| formula | space group | case | measured | functional | remark | result |
|---|---|---|---|---|---|---|
| Mg2CdZnO4 | P3m1 | - | - | PBEsol | - | bulk modulus B_0 120 GPa |
| CsReN₂F₂ | C2/c | +2% uniaxial strain along [100] | - | PBE0@PBE | - | computed energy band gap 2.66 eV |
| MnCo3PbGa3 | R3 | - | - | PBEsol | - | formation energy per atom 0.00 eV/atom |
| MgSnN₂ | R3m | at 5 GPa | - | WC | - | volume per atom 13.6 Å3/atom |
| WMo₃N₂ | Cm | - | - | LAK | - | mean density of states in a window of roughly ±0.4 eV centred on E_F 0.567 states/eV per atom |
| TaTe₂ | - | atomically thin sheet, on the lattice of PtTe2 | - | r²SCAN | - | mean density of states in a window of roughly ±0.2 eV centred on E_F 0.777 states/eV per atom |
| akimotoite (MgSiO₃) | R3̄ | +3% biaxial strain in the (0001) plane | unstrained MgSiO3 (R-3): volume = 8.75 Å³/atom (diffraction) | MACE-MPA-0 (machine-learned potential) | - | volume per atom 9.5 Å3/atom |
| TlGaSSe | - | atomically thin sheet | - | HSEsol | doubtful | ionization energy 6.13 eV |
| YScO₃ | P2/m | +1% biaxial strain in the (001) plane, other dimensions held | YScO3 (phase not stated): band gap = 5.8 eV (film, co-sputtered on Ge) | PBE | - | computed energy band gap 3.45 eV |
| IrCo₃Si₄ | R3 | - | - | r²SCAN | - | formation energy per atom -0.51 eV/atom |
| 2H-SnS₂ | - | -3.6% uniaxial strain along [1-100], other dimensions held | unstrained SnS2 (P-3m1): highest zone-centre phonon = 339 cm⁻¹ (single crystal, room-temperature far-infrared reflectivity) | PBE+D3(BJ) | without LO-TO splitting | highest-frequency Γ mode without LO–TO splitting 347 cm⁻¹ |
| B2 PdIn | - | - | band gap = 0 eV (B2, a metal, no gap) | LDA | - | computed energy band gap 0.00 eV |
| α-AgF2 | Pbca | -2% uniaxial strain along [100] | - | LDA | - | mean density of states in a window of roughly ±0.4 eV centred on E_F 0.592 states/eV per atom |
| InGa3N4 | Pm | - | - | PBE | without LO-TO splitting | highest-frequency Γ mode without LO–TO splitting 660 cm⁻¹ |
| BaSrScTaO₆ | P4₂/mmc | - | - | PW91 | doubtful: it includes the strain energy of another functional's geometry | E − E(F4̄3m ordering) -1.708 meV per atom |
| TlTi₅S₈ | C2/m | +2.4% biaxial strain in the (001) plane, other dimensions held | - | r²SCAN | doubtful: the average over energy may be far from the value at the Fermi level itself, and can even change the other way | mean density of states in a window of roughly ±0.4 eV centred on E_F 0.655 states/eV per atom |